| compound | space group | experiment | functional | result |
|---|---|---|---|---|
| hexagonal AuAgCuMg₃Y₃ | P-6 | - | DFT-r2SCAN | resistivity times mean free path along worst axis 23.5 ×10⁻¹⁶ Ω m² |
| hexagonal Hf₃PtAl₃Ge₂ (hafnium platinum aluminum germanide) | P-62m | - | DFT-r2SCAN | plasma frequency 3.16 eV; rms Fermi velocity 3.44 ×10⁵ m/s; resistivity times mean free path 19.3 ×10⁻¹⁶ Ω m²; lowest plasma frequency 2.29 eV; highest plasma frequency 3.51 eV; resistivity times mean free path along best axis 16.3 ×10⁻¹⁶ Ω m² |
| LaRh2GeBi | P4/nmm | - | DFT-r2SCAN | plasma frequency 3.48 eV; rms Fermi velocity 4.36 ×10⁵ m/s; resistivity times mean free path 18.7 ×10⁻¹⁶ Ω m²; lowest plasma frequency 1.55 eV; highest plasma frequency 4.12 eV; resistivity times mean free path along best axis 13.4 ×10⁻¹⁶ Ω m² |
| tetragonal AgMn₂InS₄ (silver manganese indium sulfide) | I-42m | - | DFT-r2SCAN | formation energy -0.84 eV per atom |
| LaZrSn | P4/nmm | - | DFT-r2SCAN | states at the Fermi level 0.54 per eV per atom |
| orthorhombic HfCuGe (hafnium copper germanide) | Pnma | - | DFT-r2SCAN | plasma frequency 3.27 eV; rms Fermi velocity 4.02 ×10⁵ m/s; resistivity times mean free path 19.3 ×10⁻¹⁶ Ω m²; lowest plasma frequency 2.90 eV; highest plasma frequency 3.85 eV; resistivity times mean free path along best axis 14.2 ×10⁻¹⁶ Ω m² |
| rhombohedral Ca₂ZrSnO₆ (calcium zirconium tin oxide) | R3 | - | r2SCAN shifted to the HSE06 gap | refractive index at long wavelengths 1.92; electronic permittivity 3.68; refractive index at 589 nm 1.95; birefringence at long wavelengths 0.028; birefringence at 589 nm 0.030; Abbe number 42 |
| triclinic C₆H₈FeN₄O₃ | P-1 | volume 10.95 Å³/atom (110 K, diffraction) | r2SCAN+rVV10 | volume 9.9 Å³ per atom |
| cubic intermetallic CuZn₇ | Fm-3m | - | DFT-r2SCAN | unscreened plasma energy of free electrons 9.63 eV; lowest plasmon 12.07 eV; plasmonic quality −ε1/ε2 at 633 nm 2.5; sunlight absorbed by an opaque piece 13 %; daylight through a 10 nm film 18 %; mean interband ε2 from 800 to 2500 nm 44 |
| FrLiCu2Cl4 | I222 | - | r2SCAN+rVV10 | field gradient Vzz (Cu) -8.30 ×10²¹ V/m²; field gradient's asymmetry (Cu) 0.07; quadrupole coupling size (Cu) 44.2 MHz; highest NQR line (Cu) 22.1 MHz; field gradient Vzz (Cl) 9.59 ×10²¹ V/m²; field gradient's asymmetry (Cl) 0.25 |
| hexagonal Zr₅PtSb₃ (zirconium platinum antimonide) | P6₃/mcm | - | DFT-r2SCAN | states at the Fermi level per eV per atom of its element (Zr 4d) 0.79; states at the Fermi level per eV per atom of its element (Pt 5d) 0.16; states at the Fermi level per eV per atom of its element (Sb 5s) 0.012; states at the Fermi level per eV per atom of its element (Sb 5p) 0.090 |
| monoclinic Y₁₆Se₁₆F₁₅ | Pm | - | DFT-r2SCAN | nearest neighbours (Y–F) 2.23 Å; nearest neighbours (Y–Se) 2.81 Å |